Calculated properties

## As1 In1 Te2 Zn2 in Pmn21
r2SCAN+rVV10 results
calculated smallest direct gap: 1.10 eV

## LiBiO3 in Pccn
HSE06 results
calculated smallest direct gap: 1.60 eV
measured: optical gap = 1.8 eV (diffuse reflectance)

## Si(SO4)2 in Pnnm
HSE06 results
calculated smallest direct gap: 6.34 eV
crystallographic density Dx: 3.08 g/cm³
energy relative to competing phases: 43 meV per atom

## CdB2O4 (cadmium metaborate) in I-4
HSE06 results
calculated smallest direct gap: 6.19 eV
crystallographic density Dx: 5.08 g/cm³
energy relative to competing phases: 64 meV per atom

## Al1 Cu2 Ga1 O4 in Pc
HSE06 results
calculated smallest direct gap: 1.47 eV
calculated band gap including spin-orbit coupling: 1.41 eV
crystallographic density Dx: 5.19 g/cm³
energy relative to competing phases: 145 meV per atom
measured: CuAl0.5Ga0.5O2 (alloy, R-3m): band gap = 2.84 eV (optical absorption)

## O8 P2 W1 in C2/m
HSE06 results
calculated smallest direct gap: 3.62 eV

## Rb3GdHf2O4N2 in C2/m
HSE06 results
calculated smallest direct gap: 3.22 eV
calculated band gap including spin-orbit coupling: 3.13 eV

## As1 Cd3 P1 Se2 Sn1 in Pmm2
HSEsol results
calculated smallest direct gap: 0.57 eV
calculated band gap including spin-orbit coupling: 0.53 eV
crystallographic density Dx: 5.54 g/cm³
energy relative to competing phases: 19 meV per atom

## CaTh(PO4)2 (calcium thorium phosphate) in Pnma
HSE06 results
calculated smallest direct gap: 7.21 eV
crystallographic density Dx: 4.85 g/cm³
energy relative to competing phases: 10 meV per atom
measured: CaTh(PO4)2 (brabantite, monazite type, P21/c): density = 5.26 g/cm³ (X-ray density, unheated natural mineral, X-ray diffraction)

## Rb1 Sc1 Te2 in R-3m
HSE06 results
calculated smallest direct gap: 2.27 eV
calculated band gap including spin-orbit coupling: 1.28 eV

## alpha-LiFeO2-type lithium indium oxide
HSE06 results
calculated smallest direct gap: 4.10 eV
calculated band gap including spin-orbit coupling: 3.39 eV
measured: optical gap = 4.0 eV (from a Tauc plot, at an unstated temperature, by diffuse reflectance, on a powder)

## C1 F2 O4 S1 in Cmm2
HSE06 results
calculated smallest direct gap: 7.82 eV